| compound | symmetry | system | experimental value | functional | remark | result |
|---|---|---|---|---|---|---|
| SrCuAgGeSSe3 | P1 | - | - | DFT (r2SCAN) | without LO-TO splitting | highest phonon wavenumber at q = 0 (without LO–TO splitting) 371 cm-1 |
| cadmium selenide CdSe | P42/mnm, no. 136 | +1.2% shear strain between [110] and [001] | - | DFT (r2SCAN) | - | energy relative to the unstrained structure 0.155 meV atom⁻¹; τ 0.136 GPa |
| CaB2SiO6 | R-3 | - | - | vdW-DF2 | - | calculated direct band gap 6.354 eV |
| lead indium oxide Pb3InO | Pm-3m, no. 221 | - | - | LDA+U | - | near-Fermi-level density of states (DOS, window half-width ≈ 0.2 eV) 0.319 states/eV per atom |
| Al5P2AsSb2 | R3m | - | - | hybrid DFT (HSE06) | - | calculated electronic band gap 1.1 eV |
| barium gold germanide BaAuGe3 | I4mm, no. 107 | - | - | MACE-MPA-0 (machine-learned potential) | without LO-TO splitting | highest phonon wavenumber at q = 0 (without LO–TO splitting) 170 cm-1 |
| lead cadmium tin sulfide PbCdSnS3 | P3m1, no. 156 | - | - | CAM-B3LYP | doubtful: it relaxed to a cell whose proportions differ from the given one's by over 8% | calculated direct band gap 3.874 eV |
| Rh-Cu compound Rh5Cu | P4/mmm, no. 123 | at 8 GPa | - | PET-OMat-S (machine-learned potential) | without LO-TO splitting | highest phonon wavenumber at q = 0 (without LO–TO splitting) 261 cm-1 |
| LaYSc2Au4In4 | C2/m, no. 12 | - | - | hybrid DFT (HSE06) | - | calculated electronic band gap 0.0 eV |
| Nb2W5 | R-3m | - | - | PET-OMAD-S (machine-learned potential) | - | incompressibility 250 GPa |
| BaAsF | Cmcm, no. 63 | -1% biaxial strain in the (001) plane | - | DFT (r2SCAN) | doubtful | near-Fermi-level density of states (DOS, window half-width ≈ 0.2 eV) 0.158 states/eV per atom |
| vanadium boride VB3 | R-3m, no. 166 | - | - | DFT-PBEsol | - | heat of formation -0.4 eV atom⁻¹ |
| gold magnesium zinc arsenide Au2MgZnAs2 | P-4m2, no. 115 | - | - | HSE12s | without LO-TO splitting | highest phonon wavenumber at q = 0 (without LO–TO splitting) 222 cm-1 |
| CdZr2Au3 | P4/mmm | - | - | PET-OMAD-S (machine-learned potential) | - | lowest zone-centre optic mode frequency (negative when imaginary) 50.73 cm-1 |
| Al3GaTeSe2S | Pm | - | - | rVV10 | - | hole conductivity effective mass (directional harmonic mean) 0.360 mₑ; isotropic shear modulus μ (Hill approximation) 15.79 GPa; VRH Young's modulus 40.14 GPa; frequency of the highest optical mode at Γ in the computed cell 430.5 cm-1; alloy formation enthalpy from the Pm parent compounds Ga4TeSe2S and Al4TeSe2S -14.88 meV atom⁻¹; ν (Hill average) 0.271 |
| CaY2Pt3 | P4/mmm | - | - | DFT (r2SCAN) | - | volumetric mass density 10.50 g cm⁻³; mean NN distance 2.972 Å; cell parameter a 3.477 Å; c 10.51 Å; mean Y-site bond distance (CN = 8) 2.975 Å |
| Mg3RuNi2In3 | P-62m | - | - | optB88-vdW | - | calculated electronic band gap 0.0 eV |
| wurtzite SiC | - | started as wurtzite | volume = 10.34 Å³/atom (diffraction) | DFT (r2SCAN) | - | V/N 10 Å3/atom |
| Hg2Zn2STe3 | Pm, no. 6 | at 2 GPa | - | hybrid DFT (HSE06) | - | calculated direct band gap 0.382 eV |
| GaAl3BAs5 | R3m, no. 160 | - | - | DFT (r2SCAN) | - | heat of formation -0.4 eV atom⁻¹ |
| antifluorite K2Te | - | +1.5% uniaxial strain along [001] | - | DFT (r2SCAN) | - | energy relative to the unstrained structure 0.570 meV atom⁻¹; σ (uniaxial, tension positive) 0.283 GPa |
| Y-Ta-Ru compound YTa2Ru3 | P4/mmm, no. 123 | - | - | DFT (r2SCAN) | - | ρ_0λ along c 9.863 10⁻¹⁶ Ω m² |
| LiO8 | C2 | -1.6% biaxial strain in the (001) plane | - | DFT (r2SCAN) | doubtful | mean NN distance 1.318 Å; d_min(O–first shell) 1.207 Å; first-shell O bond distance (max.) 1.232 Å |
| In4P2AsSb | I-4, no. 82 | - | - | DFT (r2SCAN) | - | effective mass of electrons 0.03 mₑ |